Simulation summary

HSE06+D3 gives nitronium nitrate (N2O5) (0.5 GPa) a unit cell dimension a of 5.428 angstrom, a c-axis lattice parameter of 6.430 angstrom, a density of 2.187 g/cm³, an average distance from each atom to its closest neighbor of 1.195 angstrom, a minimum first-shell coordination distance d_min of N of 1.122 angstrom and a longest N bond length in the first coordination shell of 1.250 angstrom. When N2O5 (P63/mmc) at ambient pressure is measured, a = 5.41, c = 6.57 Å (213 K). When N2O5 (hexagonal, P63/mmc) at ambient pressure is measured, the density is 2 g/cm³ (291 K).

HSE06 gives AlTlZn2Cl4 (Cm) (lattice parameters set to Hg2TlAlCl4 values) a computed minimum direct band gap of 1.354 eV.

PBEsol predicts that ordered Al0.6Ga0.4N (I-4m2) has an effective mass of electrons of 0.25 mₑ.

HSE06 predicts that SiTe (Cmc2_1) (uniaxial strain ε = -0.75% along [001]) has a computed minimum direct band gap of 0.918 eV.

r2SCAN gives Al2Mg2Se5 (P-3m1) ([1-100]–[0001] shear strain: +1.5%) a hole effective mass (harmonic mean over directions) of 0.698 mₑ.

r2SCAN+rVV10 predicts that AgV2Te4 (P3m1) has an E_form of -0.30 eV/atom.

PBEsol+DMFT gives TiAlCu3 (R-3m) (R-3m order with 37% unlike pairs) a largest paramagnetic-state d-shell local moment at long times of 0.240 Bohr magnetons, a largest instantaneous d-shell magnetic moment of 1.695 Bohr magnetons and a mass enhancement m*/m of 1.171.

r2SCAN+D3(BJ) predicts that C16H4F6P2S2 (P-1) has a unit-cell parameter b of 6.109 angstrom, a c-axis lattice parameter of 16.10 angstrom, a density of 1.964 g/cm³ and an average distance from each atom to its closest neighbor of 1.338 angstrom.

PBEsol gives AgRuW2 (P4/mmm) a compression modulus of 283 GPa.

PET-OMAD-S (machine-learned potential) gives CdSn4Se5 (I4/m) (remark: without LO-TO splitting) a highest phonon wavenumber at q = 0 (without LO–TO splitting) of 134 cm⁻¹.

TM gives Au2SrBaS2H2 (P4mm) a hole effective mass (harmonic mean over directions) of 0.896 mₑ.

MACE-MPA-0 (machine-learned potential) predicts that SiSn (P63/mmc) has a mean atomic volume of 23.1 Å^3/atom.

PBEsol predicts that YF3 (Pmmn) has a mean atomic volume of 11.5 Å^3/atom. When YF3 (Pnma) is measured, the volume is 11.95 Å³/atom (diffraction).

HSE06 predicts that In3Ru (P4_2/mnm) (+1% (110) biaxial strain) has a computed minimum direct band gap of 1.023 eV, a strain-induced change in total energy of 2.084 meV per atom and an average in-plane stress (σxx + σyy)/2 (tensile > 0) of 1.792 GPa.

r2SCAN+rVV10 predicts that C12H12N2Te2 (P-1) (+3% uniaxial strain along [001], other dimensions held) has a hole effective mass (harmonic mean over directions) of 1.382 mₑ, a strain-induced change in total energy of 0.510 meV per atom and a uniaxial tensile stress (negative in compression) of 0.464 GPa.

HSE06 gives GdCoPb5 (P4/mmm) (+2% biaxial strain in the (001) plane) a computed band gap Eg of 0.00 eV.